First-principles data

Calculations on zinc-blende MgTe with HSE06 yield a calculated width of the largest electronic gap close to EF of 3.273 eV and a calculated occupied-unoccupied gap of 3.273 eV. Measurements on it find a band gap of 3.5 eV (quoted in the Experimental column of Table 1).